At the DFT-r2SCAN level, Ni4Ge3Si (P21/m) (at 300 K) (remark: metallic, and in good metals electrons carry most of the heat; the lattice part leaves out scattering by electrons, so may be too high) shows a κ_e at 300 K (Wiedemann–Franz, PBEsol) of 69 W/mK, an a-axis lattice thermal conductivity of 7.0 W/mK, a b-axis lattice thermal conductivity of 5.8 W/mK and a κ_lat (c axis) of 5.5 W/mK.

At the DFT-r2SCAN level, 3C-Ag (at a temperature of 300 K) (remark: metallic, and in good metals electrons carry most of the heat; the lattice part leaves out scattering by electrons, so may be too high) shows an electronic heat conductivity λ_e at 300 K by the Wiedemann–Franz–Lorenz law of 410 W/mK, a lattice thermal conductivity κ_L of 4.3 W/mK, an isotope-pure lattice thermal conductivity (LTC) of 4.3 W/mK, a lattice contribution to the thermal conductivity with 100 nm grains of 3.7 W/mK, a phonon thermal diffusivity of 1.8 mm²/s, a volumetric heat capacity at constant volume of 2.34 MJ/(m³ K) and a heat-capacity-weighted relative anharmonic linewidth (% of phonon frequency) of 3.4. Experimentally, Ag (Fm-3m) has a thermal conductivity of 419 W/(m K) (266 to 373 K).

According to DFT-r2SCAN, D019 SnFe3 (P63/mmc) (at a temperature of 300 K) (remark: metallic, and in good metals electrons carry most of the heat; the lattice part leaves out scattering by electrons, so may be too high) has a κ_e at 300 K (Wiedemann–Franz, PBEsol) of 35 W/mK, an a-axis lattice thermal conductivity of 2.0 W/mK, a b-axis lattice thermal conductivity of 2.0 W/mK and a κ_lat (c axis) of 3.2 W/mK.

According to DFT-r2SCAN, Hf3Si2 (P4/mbm) (at a temperature of 300 K) (remark: metallic, and in good metals electrons carry most of the heat; the lattice part leaves out scattering by electrons, so may be too high) has an electronic heat conductivity λ_e at 300 K by the Wiedemann–Franz–Lorenz law of 21 W/mK, an a-axis lattice thermal conductivity of 34 W/mK, a b-axis lattice thermal conductivity of 34 W/mK and a κ_lat (c axis) of 36 W/mK.

At the DFT-r2SCAN level, In3Pd2 (P-3m1) (at a temperature of 300 K) (remark: metallic, and in good metals electrons carry most of the heat; the lattice part leaves out scattering by electrons, so may be too high) shows an electronic heat conductivity λ_e at 300 K by the Wiedemann–Franz–Lorenz law of 84 W/mK, an a-axis lattice thermal conductivity of 2.1 W/mK, a b-axis lattice thermal conductivity of 2.1 W/mK and a κ_lat (c axis) of 2.6 W/mK.

At the DFT-r2SCAN level, FeGe2 (I4/mcm) (at a temperature of 300 K) (remark: metallic, and in good metals electrons carry most of the heat; the lattice part leaves out scattering by electrons, so may be too high) shows a κ_e at 300 K (Wiedemann–Franz, PBEsol) of 16 W/mK, a lattice thermal conductivity κ_L of 8.2 W/mK, an isotope-pure lattice thermal conductivity (LTC) of 8.6 W/mK, a lattice contribution to the thermal conductivity with 100 nm grains of 5.6 W/mK, a phonon thermal diffusivity of 3.0 mm²/s, a volumetric heat capacity at constant volume of 2.72 MJ/(m³ K) and a heat-capacity-weighted relative anharmonic linewidth (% of phonon frequency) of 1.2.

According to r2SCAN+rVV10, Ta2Te3 (C2/m) (at a temperature of 300 K) (remark: metallic, and in good metals electrons carry most of the heat; the lattice part leaves out scattering by electrons, so may be too high) has an electronic part of the thermal conductivity (WF law, r2SCAN, 300 K) of 3.4 W/mK, a grain-interior phonon thermal conductivity parallel to a at 100 nm grain size of 0.43 W/mK, a κ_L ∥ b (within one 100 nm grain) of 5.2 W/mK and a lattice contribution to the thermal conductivity along c within one grain of size 100 nm of 1.9 W/mK.

At the DFT-r2SCAN level, β-MoB2 (R-3m) (at 300 K) (remark: metallic, and in good metals electrons carry most of the heat; the lattice part leaves out scattering by electrons, so may be too high) shows an electronic heat conductivity λ_e at 300 K by the Wiedemann–Franz–Lorenz law of 74 W/mK, a lattice thermal conductivity κ_L of 75 W/mK, an isotope-pure lattice thermal conductivity (LTC) of 110 W/mK, a lattice contribution to the thermal conductivity with 100 nm grains of 24 W/mK, a phonon thermal diffusivity of 26 mm²/s, a volumetric heat capacity at constant volume of 2.89 MJ/(m³ K) and a heat-capacity-weighted relative anharmonic linewidth (% of phonon frequency) of 0.28.

According to DFT-r2SCAN, Ti2GaC MAX phase (P63/mmc) (at 300 K) (remark: metallic, and in good metals electrons carry most of the heat; the lattice part leaves out scattering by electrons, so may be too high) has an electronic heat conductivity λ_e at 300 K by the Wiedemann–Franz–Lorenz law of 50 W/mK, an a-axis lattice thermal conductivity of 18 W/mK, a b-axis lattice thermal conductivity of 18 W/mK and a κ_lat (c axis) of 13 W/mK.

According to DFT-r2SCAN, Sn4Ni3 (C2/m) (at a temperature of 300 K) (remark: metallic, and in good metals electrons carry most of the heat; the lattice part leaves out scattering by electrons, so may be too high) has an electronic heat conductivity λ_e at 300 K by the Wiedemann–Franz–Lorenz law of 56 W/mK, an a-axis lattice thermal conductivity of 3.7 W/mK, a b-axis lattice thermal conductivity of 4.2 W/mK and a κ_lat (c axis) of 4.1 W/mK. In the lab, it shows a thermal conductivity of 19.6 W/(m K) (293 K).

At the DFT-r2SCAN level, CoGe2 (Cmce) (at a temperature of 300 K) (remark: metallic, and in good metals electrons carry most of the heat; the lattice part leaves out scattering by electrons, so may be too high) shows an electronic heat conductivity λ_e at 300 K by the Wiedemann–Franz–Lorenz law of 40 W/mK, a lattice thermal conductivity κ_L of 6.2 W/mK, an isotope-pure lattice thermal conductivity (LTC) of 6.4 W/mK, a lattice contribution to the thermal conductivity with 100 nm grains of 4.4 W/mK, a phonon thermal diffusivity of 2.3 mm²/s, a volumetric heat capacity at constant volume of 2.74 MJ/(m³ K) and a heat-capacity-weighted relative anharmonic linewidth (% of phonon frequency) of 1.5.

According to DFT-r2SCAN, Pd2B (Pnnm) (at a temperature of 300 K) (remark: metallic, and in good metals electrons carry most of the heat; the lattice part leaves out scattering by electrons, so may be too high) has an electronic heat conductivity λ_e at 300 K by the Wiedemann–Franz–Lorenz law of 65 W/mK, a lattice thermal conductivity κ_L of 4.5 W/mK, an isotope-pure lattice thermal conductivity (LTC) of 4.6 W/mK, a lattice contribution to the thermal conductivity with 100 nm grains of 3.6 W/mK, a phonon thermal diffusivity of 1.6 mm²/s, a volumetric heat capacity at constant volume of 2.76 MJ/(m³ K) and a heat-capacity-weighted relative anharmonic linewidth (% of phonon frequency) of 2.9.

At the DFT-r2SCAN level, Ta3Si (P42/n) (at 300 K) (remark: metallic, and in good metals electrons carry most of the heat; the lattice part leaves out scattering by electrons, so may be too high) shows a κ_e at 300 K (Wiedemann–Franz, PBEsol) of 5.5 W/mK, a grain-interior phonon thermal conductivity parallel to a at 100 nm grain size of 6.1 W/mK, a κ_L ∥ b (within one 100 nm grain) of 6.1 W/mK and a lattice contribution to the thermal conductivity along c within one grain of size 100 nm of 7.6 W/mK.

At the DFT-r2SCAN level, Pd3Ti2 (Cmcm) (at a temperature of 300 K) (remark: metallic, and in good metals electrons carry most of the heat; the lattice part leaves out scattering by electrons, so may be too high) shows an electronic heat conductivity λ_e at 300 K by the Wiedemann–Franz–Lorenz law of 15 W/mK, a lattice thermal conductivity κ_L of 2.5 W/mK, an isotope-pure lattice thermal conductivity (LTC) of 2.6 W/mK, a lattice contribution to the thermal conductivity with 100 nm grains of 2.2 W/mK, a phonon thermal diffusivity of 0.99 mm²/s, a volumetric heat capacity at constant volume of 2.55 MJ/(m³ K) and a heat-capacity-weighted relative anharmonic linewidth (% of phonon frequency) of 2.2.

At the DFT-r2SCAN level, Pd7Se2 (P21/c) (at a temperature of 300 K) (remark: metallic, and in good metals electrons carry most of the heat; the lattice part leaves out scattering by electrons, so may be too high) shows a κ_e at 300 K (Wiedemann–Franz, PBEsol) of 8.8 W/mK, an a-axis lattice thermal conductivity of 0.79 W/mK, a b-axis lattice thermal conductivity of 0.92 W/mK and a κ_lat (c axis) of 0.70 W/mK.

At the DFT-r2SCAN level, RhSrGe3 (I4mm) (at a temperature of 300 K) (remark: metallic, and in good metals electrons carry most of the heat; the lattice part leaves out scattering by electrons, so may be too high) shows an electronic heat conductivity λ_e at 300 K by the Wiedemann–Franz–Lorenz law of 26 W/mK, a lattice thermal conductivity κ_L of 3.5 W/mK, an isotope-pure lattice thermal conductivity (LTC) of 3.6 W/mK, a lattice contribution to the thermal conductivity with 100 nm grains of 2.8 W/mK, a phonon thermal diffusivity of 1.8 mm²/s, a volumetric heat capacity at constant volume of 1.97 MJ/(m³ K) and a heat-capacity-weighted relative anharmonic linewidth (% of phonon frequency) of 1.5.

At the DFT-r2SCAN level, orthorhombic Ni2Si (at a temperature of 300 K) (remark: metallic, and in good metals electrons carry most of the heat; the lattice part leaves out scattering by electrons, so may be too high) shows an electronic heat conductivity λ_e at 300 K by the Wiedemann–Franz–Lorenz law of 40 W/mK, an a-axis lattice thermal conductivity of 3.8 W/mK, a b-axis lattice thermal conductivity of 5.7 W/mK and a κ_lat (c axis) of 4.4 W/mK. When Ni2Si (Pnma) is measured, the thermal conductivity is 25 W/(m K) (298 K).

At the DFT-r2SCAN level, NiAs-type PtSn (P63/mmc) (at 300 K) (remark: metallic, and in good metals electrons carry most of the heat; the lattice part leaves out scattering by electrons, so may be too high) shows an electronic heat conductivity λ_e at 300 K by the Wiedemann–Franz–Lorenz law of 96 W/mK, a lattice thermal conductivity κ_L of 4.2 W/mK, an isotope-pure lattice thermal conductivity (LTC) of 4.2 W/mK, a lattice contribution to the thermal conductivity with 100 nm grains of 2.7 W/mK, a phonon thermal diffusivity of 2.1 mm²/s, a volumetric heat capacity at constant volume of 1.98 MJ/(m³ K) and a heat-capacity-weighted relative anharmonic linewidth (% of phonon frequency) of 2.4.

At the DFT-r2SCAN level, Pd2Ta (Immm) (at a temperature of 300 K) (remark: metallic, and in good metals electrons carry most of the heat; the lattice part leaves out scattering by electrons, so may be too high) shows an electronic heat conductivity λ_e at 300 K by the Wiedemann–Franz–Lorenz law of 47 W/mK, a lattice thermal conductivity κ_L of 11 W/mK, an isotope-pure lattice thermal conductivity (LTC) of 11 W/mK, a lattice contribution to the thermal conductivity with 100 nm grains of 8.2 W/mK, a phonon thermal diffusivity of 4.2 mm²/s, a volumetric heat capacity at constant volume of 2.56 MJ/(m³ K) and a heat-capacity-weighted relative anharmonic linewidth (% of phonon frequency) of 0.89.

According to DFT-r2SCAN, PdNi3Si4 (P21/m) (at a temperature of 300 K) (remark: metallic, and in good metals electrons carry most of the heat; the lattice part leaves out scattering by electrons, so may be too high) has an electronic heat conductivity λ_e at 300 K by the Wiedemann–Franz–Lorenz law of 52 W/mK, a lattice thermal conductivity κ_L of 6.2 W/mK, an isotope-pure lattice thermal conductivity (LTC) of 6.3 W/mK, a lattice contribution to the thermal conductivity with 100 nm grains of 4.0 W/mK, a phonon thermal diffusivity of 2.1 mm²/s, a volumetric heat capacity at constant volume of 2.88 MJ/(m³ K) and a heat-capacity-weighted relative anharmonic linewidth (% of phonon frequency) of 1.4.

At the DFT-r2SCAN level, PdSe2 (Pa-3) (at a temperature of 300 K) (remark: metallic, and in good metals electrons carry most of the heat; the lattice part leaves out scattering by electrons, so may be too high) shows an electronic heat conductivity λ_e at 300 K by the Wiedemann–Franz–Lorenz law of 10 W/mK, a lattice thermal conductivity κ_L of 2.5 W/mK, an isotope-pure lattice thermal conductivity (LTC) of 2.6 W/mK, a lattice contribution to the thermal conductivity with 100 nm grains of 2.2 W/mK, a phonon thermal diffusivity of 1.3 mm²/s, a volumetric heat capacity at constant volume of 1.97 MJ/(m³ K) and a heat-capacity-weighted relative anharmonic linewidth (% of phonon frequency) of 2.3. As measured, PdSe2 (Pbca) has a thermal conductivity of 9.4 W/(m K) (nanostructure, 9.6 nm, in the basal plane, 295 K, suspended thermal bridge).

According to DFT-r2SCAN, orthorhombic Ni2Ge (at a temperature of 300 K) (remark: metallic, and in good metals electrons carry most of the heat; the lattice part leaves out scattering by electrons, so may be too high) has an electronic heat conductivity λ_e at 300 K by the Wiedemann–Franz–Lorenz law of 33 W/mK, a lattice thermal conductivity κ_L of 2.5 W/mK, an isotope-pure lattice thermal conductivity (LTC) of 2.5 W/mK, a lattice contribution to the thermal conductivity with 100 nm grains of 2.2 W/mK, a phonon thermal diffusivity of 0.75 mm²/s, a volumetric heat capacity at constant volume of 3.34 MJ/(m³ K) and a heat-capacity-weighted relative anharmonic linewidth (% of phonon frequency) of 3.4.

According to DFT-r2SCAN, Y5Ge4 (Cmce) (at a temperature of 300 K) (remark: metallic, and in good metals electrons carry most of the heat; the lattice part leaves out scattering by electrons, so may be too high) has an electronic heat conductivity λ_e at 300 K by the Wiedemann–Franz–Lorenz law of 6.7 W/mK, a lattice thermal conductivity κ_L of 2.3 W/mK, an isotope-pure lattice thermal conductivity (LTC) of 2.3 W/mK, a lattice contribution to the thermal conductivity with 100 nm grains of 1.8 W/mK, a phonon thermal diffusivity of 1.4 mm²/s, a volumetric heat capacity at constant volume of 1.64 MJ/(m³ K) and a heat-capacity-weighted relative anharmonic linewidth (% of phonon frequency) of 1.3.

According to r2SCAN+rVV10, NiAs-type ScTe (P63/mmc) (at 300 K) (remark: metallic, and in good metals electrons carry most of the heat; the lattice part leaves out scattering by electrons, so may be too high) has an electronic part of the thermal conductivity (WF law, r2SCAN, 300 K) of 17 W/mK, an a-axis lattice thermal conductivity of 8.3 W/mK, a b-axis lattice thermal conductivity of 8.3 W/mK and a κ_lat (c axis) of 16 W/mK.